Q: What does HSE give for CaHOBr in #186 (on the lattice of SrHOBr)?
A: The wavenumber of the lowest-lying optical phonon at the Brillouin zone centre (negative if imaginary) is 38.09 cm-1.

Task: estimate the rev-vdW-DF2 result for InCl in #63.
Answer: wavenumber of the lowest-lying optical phonon at the Brillouin zone centre (negative if imaginary) 28.34 cm-1

Q: What does PET-MAD-S 1.6 (machine-learned potential) give for FrPtF6 in R-3m (+1% biaxial strain in the (0001) plane) (remark: doubtful: it relaxed to a cell whose proportions differ from the given one's by over 8%)?
A: The wavenumber of the lowest-lying optical phonon at the Brillouin zone centre (negative if imaginary) is 60.88 cm-1.

Q: What does r²SCAN give for LaOH in #166 (on the lattice of AcOH)?
A: The wavenumber of the lowest-lying optical phonon at the Brillouin zone centre (negative if imaginary) is 86.36 cm-1, the relative permittivity ε<sub>r</sub> (electronic contribution, averaged over directions) is 4.176, the direction-averaged n(0) is 2.044 and the birefringence (n<sub>e</sub> − n<sub>o</sub>) is -0.002.

Task: estimate the PET-OMat-S (machine-learned potential) result for NbV<sub>2</sub>C in #63.
Answer: wavenumber of the lowest-lying optical phonon at the Brillouin zone centre (negative if imaginary) 164.2 cm-1

Q: What does PET-OMat-S (machine-learned potential) give for Mg<sub>2</sub>CdZn<sub>3</sub>Te<sub>6</sub> in #156?
A: The wavenumber of the lowest-lying optical phonon at the Brillouin zone centre (negative if imaginary) is 20.89 cm-1.

Task: estimate the GGA-PBEsol result for Ga<sub>2</sub>Te<sub>5</sub> in #87 (-2.4% uniaxial strain along [001]).
Answer: wavenumber of the lowest-lying optical phonon at the Brillouin zone centre (negative if imaginary) 62.99 cm-1, relative permittivity ε<sub>r</sub> (electronic contribution, averaged over directions) 17.38 and direction-averaged n(0) 4.168

Task: estimate the GGA-PBEsol result for ordered Ba<sub>0.5</sub>Ca<sub>0.5</sub>Se in #194 (on the lattice of BaCaS2).
Answer: wavenumber of the lowest-lying optical phonon at the Brillouin zone centre (negative if imaginary) 66.47 cm-1, relative permittivity ε<sub>r</sub> (electronic contribution, averaged over directions) 6.252, direction-averaged n(0) 2.500 and birefringence (n<sub>e</sub> − n<sub>o</sub>) 0.169

Task: estimate the r²SCAN result for Mg<sub>2</sub>GeSiAs<sub>4</sub> in #82.
Answer: wavenumber of the lowest-lying optical phonon at the Brillouin zone centre (negative if imaginary) 81.31 cm-1, relative permittivity ε<sub>r</sub> (electronic contribution, averaged over directions) 9.356 and direction-averaged n(0) 3.059

Q: What does PET-MAD-S 1.6 (machine-learned potential) give for CdZnSeTe in P3m1 (-3% biaxial strain in the (0001) plane)?
A: The wavenumber of the lowest-lying optical phonon at the Brillouin zone centre (negative if imaginary) is 24.41 cm-1.

In the lab, unstrained LaCo2B2 (I4/mmm) shows a resistivity of 70 μΩ cm (polycrystal, 300 K, DC four-probe).
Q: What does r²SCAN give for LaCo2B2 in I4/mmm (-3% biaxial strain in the (001) plane, other dimensions held)?
A: The wavenumber of the lowest-lying optical phonon at the Brillouin zone centre (negative if imaginary) is 133.5 cm-1, the phonon-limited basal-plane resistivity at room temperature is 21.74 uOhm cm, the c-axis ρ<sub>e</sub>-ph at room temperature is 14.48 uOhm cm, the λ is 0.316 and the electron mean free path at room temperature is 7.723 nm.

Task: estimate the r²SCAN result for K2CdSiTe4 in I-42m (+3.6% shear strain between [110] and [001]).
Answer: wavenumber of the lowest-lying optical phonon at the Brillouin zone centre (negative if imaginary) 45.22 cm-1, relative permittivity ε<sub>r</sub> (electronic contribution, averaged over directions) 6.035 and direction-averaged n(0) 2.457

Q: What does GGA-PBEsol give for Ti<sub>5</sub>Si in #65 (remark: doubtful: it relaxed to a cell whose proportions differ from the given one's by over 8%)?
A: The wavenumber of the lowest-lying optical phonon at the Brillouin zone centre (negative if imaginary) is 140.7 cm-1.

Q: What does GGA-PBEsol give for CrFe<sub>2</sub>ZnN in #123?
A: The wavenumber of the lowest-lying optical phonon at the Brillouin zone centre (negative if imaginary) is 152.7 cm-1.

Task: estimate the GGA-PBEsol result for BeAg₂TiS₄ in I4̄2m, tetragonal.
Answer: wavenumber of the lowest-lying optical phonon at the Brillouin zone centre (negative if imaginary) 46.65 cm-1

Task: estimate the GGA-PBEsol result for HfPd2 in I4/mmm.
Answer: wavenumber of the lowest-lying optical phonon at the Brillouin zone centre (negative if imaginary) 136.4 cm-1

Task: estimate the GGA-PBEsol result for RuAsTe in #14.
Answer: wavenumber of the lowest-lying optical phonon at the Brillouin zone centre (negative if imaginary) 96.21 cm-1, orientation-averaged phonon thermal conductivity at room temperature 23.40 W m-1 K-1 and orientation-averaged phonon thermal conductivity at room temperature for isotopically pure material 25.27 W m-1 K-1

Task: estimate the GGA-PBEsol result for In<sub>3</sub>GaP<sub>3</sub>As in #6 (-2.25% biaxial strain in the (001) plane, other dimensions held).
Answer: wavenumber of the lowest-lying optical phonon at the Brillouin zone centre (negative if imaginary) 47.87 cm-1

Q: What does HSE give for Ba<sub>2</sub>GeO<sub>4</sub> in #139 (+1% uniaxial strain along [001])?
A: The wavenumber of the lowest-lying optical phonon at the Brillouin zone centre (negative if imaginary) is 101.4 cm-1.

Q: What does r²SCAN give for Ti<sub>2</sub>MoZr<sub>6</sub>N<sub>3</sub> in #12 (-1% uniaxial strain along [010])?
A: The wavenumber of the lowest-lying optical phonon at the Brillouin zone centre (negative if imaginary) is 81.01 cm-1.

Task: estimate the r²SCAN result for SnGeSi in #156.
Answer: wavenumber of the lowest-lying optical phonon at the Brillouin zone centre (negative if imaginary) 35.67 cm-1

Task: estimate the LDA result for Cu<sub>3</sub>AsSe<sub>4</sub> in #215 (at 1.5 GPa).
Answer: wavenumber of the lowest-lying optical phonon at the Brillouin zone centre (negative if imaginary) 56.67 cm-1

Q: What does GGA-PBEsol give for MgCd<sub>7</sub>SSe<sub>7</sub> in #156?
A: The wavenumber of the lowest-lying optical phonon at the Brillouin zone centre (negative if imaginary) is 17.17 cm-1.

Task: estimate the GGA-PBEsol result for Mg<sub>6</sub>IrRh<sub>2</sub> in #164.
Answer: wavenumber of the lowest-lying optical phonon at the Brillouin zone centre (negative if imaginary) 73.42 cm-1, phonon-limited basal-plane resistivity at room temperature 9.035 uOhm cm, c-axis ρ<sub>e</sub>-ph at room temperature 14.74 uOhm cm, λ 0.202 and electron mean free path at room temperature 15.32 nm

Q: What does EAM (force field) give for AlMo<sub>5</sub> in #65?
A: The wavenumber of the lowest-lying optical phonon at the Brillouin zone centre (negative if imaginary) is 126.3 cm-1.

Q: What does GGA-PBEsol give for TiNiSi<sub>4</sub> in #166 (-0.75% uniaxial strain along [11-20])?
A: The wavenumber of the lowest-lying optical phonon at the Brillouin zone centre (negative if imaginary) is 157.0 cm-1.

Task: estimate the MACE-MPA-0 (machine-learned potential) result for ZnCdGe<sub>2</sub>P<sub>3</sub>As in #1.
Answer: wavenumber of the lowest-lying optical phonon at the Brillouin zone centre (negative if imaginary) 63.25 cm-1

Task: estimate the r²SCAN result for ilmenite LiNbO<sub>3</sub>.
Answer: wavenumber of the lowest-lying optical phonon at the Brillouin zone centre (negative if imaginary) 173.6 cm-1

Q: What does PET-OMAD-S (machine-learned potential) give for NbW<sub>3</sub>CN<sub>3</sub> in #187?
A: The wavenumber of the lowest-lying optical phonon at the Brillouin zone centre (negative if imaginary) is 148.4 cm-1.

Q: What does GGA-PBEsol give for GePdNi2Si2 in P4mm?
A: The wavenumber of the lowest-lying optical phonon at the Brillouin zone centre (negative if imaginary) is 93.63 cm-1.

Q: What does PET-OMat-S (machine-learned potential) give for Mg<sub>3</sub>Sc<sub>3</sub>Cu<sub>2</sub> in #189?
A: The wavenumber of the lowest-lying optical phonon at the Brillouin zone centre (negative if imaginary) is 67.54 cm-1.

Task: estimate the r²SCAN result for TiFe4Pd in F-43m (remark: doubtful).
Answer: wavenumber of the lowest-lying optical phonon at the Brillouin zone centre (negative if imaginary) 130.8 cm-1